Calculated properties

| Formula | Symmetry | System | Functional | Cell volume per atom [Å^3/atom] | lab value |
|---|---|---|---|---|---|
| Pb6SiO8 | F-43m | - | MACE-MPA-0 (machine-learned potential) | 21.0 | - |
| Cd1 Cu2 S3 Se1 Sn1 | Cm | - | r²SCAN+D3(BJ)+SOC | 21.6 | - |
| Al1 Co2 Ni1 Pt1 Si1 | I2<sub>1</sub>2<sub>1</sub>2<sub>1</sub> | - | DFT-PBEsol | 13.2 | - |
| Ag1 Ba1 In1 Zn1 | R3m | - | PET-OMAD-S (machine-learned potential) | 27.3 | - |
| Ge1 V1 | P2<sub>1</sub>3 | - | TM | 14.0 | - |
| Br1 F1 Sn1 | P2<sub>1</sub>/m | - | rVV10 | 26.1 | - |
| Br6 F3 Lu2 Y1 | C2/m | under uniaxial strain of +0.5% in the [001] direction | PET-OMAD-S+D3(BJ) (machine-learned potential) | 26.1 | - |
| A15 Ti<sub>3</sub>Ir | - | - | BEEF-vdW | 15.8 | volume 15.64 Å³/atom (diffraction) |
| IrPS | Pmn21 | - | DFT-PBEsol | 15.4 | - |
| CdZnO2 | C222 | - | DFT-PBEsol | 13.7 | - |
| Br1 Ca1 I5 In2 Pb1 | P1 | - | DFT-r2SCAN | 43.7 | - |
| C1 Ge3 Si2 | P3m1 | - | SevenNet-0 (machine-learned potential) | 18.0 | - |
| Ga1 In1 S1 Se1 | P3m1 | - | DFT (LDA) | 24.0 | - |
| CuAuI2 | P-4m2 | - | N12 | 30.2 | - |
| S1 Se2 Te1 Ti2 | P3m1 | - | rVV10 | 23.2 | - |
| B2 CoFe | Pm-3m | - | TM | 11.1 | volume 11.66 Å³/atom (diffraction) |
| CaO2 | Immm | - | vdW-DF2 | 13.6 | - |
| C4 Si2 Ta1 Ti5 | P3m1 | - | DFT-r2SCAN | 12.1 | - |
| Ge2 Sb1 Ti3 Zr3 | P-62m | - | MACE-MPA-0 (machine-learned potential) | 18.8 | - |
| Al5N2PAs2 | Cm | - | HISS+SOC | 16.1 | - |
| HgIn2SeTe3 | P1 | - | PET-OMat-S (machine-learned potential) | 35.8 | - |
| Co1 Pd7 | Fm-3m | - | DFT-HSE06 | 14.8 | - |
| Mg3 N2 | P6<sub>3</sub>/mmc | - | DFT-HSE06 | 12.5 | - |
| In1 O4 Ta1 | F-43m | - | OFR2 | 29.5 | In1 O4 Ta1 (P2/c): volume 11.98 Å³/atom (diffraction) |